DFT results

trigonal GeTiS2Se2 (P3m1); rVV10; bulk modulus: 38 GPa
cubic Cs3SeO4F (P-43m); DFT-PBEsol; volume: 24.1 Å³ per atom
trigonal CdP2O6 (P-31m); DFT-r2SCAN; static dielectric constant: 9.5
monoclinic La6P2Se3S (C2); PET-OMAD-S (machine-learned potential); shear modulus (Hill average): 24.71 GPa; Young's modulus (Hill average): 66.71 GPa; highest zone-centre vibration of the computed cell: 251.1 cm⁻¹; energy of mixing from La3PSe2 and La3PS2 in the Immm structure: 0.201 meV/atom; Poisson's ratio (Hill average): 0.350; longitudinal speed of sound in a polycrystal: 4.214 km/s
β-HgS (F-43m); DFT-PBEsol; volume: 25.4 Å³ per atom [observed: volume 25.05 Å³/atom (diffraction)]
LaAt3 (Cmcm); r2SCAN+D3(BJ); hole mass (harmonic mean over directions): 0.459 m_e
rhombohedral Cd5SeTe4 (R3m), -3% biaxial strain in the (0001) plane, other dimensions held; DFT (LDA); computed band gap: 0.19 eV [observed: unstrained Cd5SeTe4 (alloy, F-43m): band gap 1.43 eV (photoluminescence)]
tetragonal BaSb2O6 (P4/mmm), -2% biaxial strain in the (001) plane; DFT-PBEsol; computed band gap: 0.00 eV
trigonal LaRhBiO6 (P312); DFT-r2SCAN; density of states within about 0.2 eV of the Fermi level: 0.384 states/eV per atom; spin polarisation near the Fermi level: -97.53 %; largest spin moment on one atom: 0.567 μB
monoclinic LiScI4 (P2/m); PET-OMat-S+D3(BJ) (machine-learned potential); volume: 33.1 Å³ per atom
cubic BN (F-43m), -2.4% uniaxial strain along [001]; DFT (LDA); computed band gap: 3.93 eV [observed: unstrained BN (cubic, F-43m): band gap 6.4 eV]
MoBr6 (P-31m); r2SCAN+D3(BJ); computed smallest direct gap: 0.384 eV
orthorhombic Au4AgSn3 (Pmm2), +2% uniaxial strain along [001], other dimensions held; TM; density of states within about 0.2 eV of the Fermi level: 0.401 states/eV per atom
rhombohedral Ca2HgO3 (R-3m); r2SCAN+D3(BJ)-ATM; formation energy: -2.38 eV per atom
tetragonal Ba2Ca2InGa3Al4 (I4mm); DFT-PBEsol; volume: 25.4 Å³ per atom
cubic Al3BN4 (P-43m); r2SCAN+D4; lowest optical phonon at the zone centre (negative if imaginary): 352.1 cm⁻¹; mean electronic relative permittivity: 4.478; long-wavelength refractive index (mean over directions): 2.116; birefringence (extraordinary less ordinary index): 0.000